r²SCAN predicts that BiPt (#221) has a calculated band gap of 0.00 eV. When BiPt (B8_1, P63/mmc) is measured, the band gap is 0 eV (a metal, no gap).
GGA-PBEsol gives AlGaIn2P4 (#1) (50% unlike-species pairs, P1 ordering) a calculated band gap of 1.17 eV. As measured, Al0.25Ga0.25In0.5P (alloy, F-43m) has a band gap of 2.25 eV (disordered alloy, at direct-indirect crossover composition).
SCAN gives TaVO4 (#4) a calculated band gap of 1.25 eV.
GGA-PBEsol gives vacancy-ordered double perovskite SnCs2Cl6 (#225) (biaxial ε∥ = -1%, (001) plane) a calculated band gap of 2.19 eV. In the lab, unstrained SnCs2Cl6 (Fm-3m) shows an optical gap of 4.66 eV (diffuse reflectance).
PBE0@PBE gives NaLiO (#129) a calculated band gap of 5.73 eV.
GW (G₀W₀@PBE) predicts that ZrHfO4 (#115) (-1.5% uniaxial strain parallel to [001]) has a calculated band gap of 5.69 eV.
TPSS predicts that MnBe2 (#194) (biaxial ε∥ = +0.8%, (0001) plane) has a calculated band gap of 0.00 eV.
r²SCAN gives GeSnSTe (P4/mmm) a calculated band gap of 0.00 eV.
LDA gives PtGe (#164) a calculated band gap of 0.00 eV. In experiments on PtGe (B31, Pnma), the band gap is 0 eV (a metal, no gap).
PBE0 predicts that SnCl4 (P2/c) has a calculated band gap of 4.35 eV.
HSE predicts that GaAs (P63mc) (on the lattice of GaP) has a calculated band gap of 1.71 eV. As measured, unstrained GaAs (phase not stated) has a band gap of 1.43 eV (E0 gap).
GGA-PBEsol gives NiAgAsBr (#160) a calculated band gap of 0.00 eV.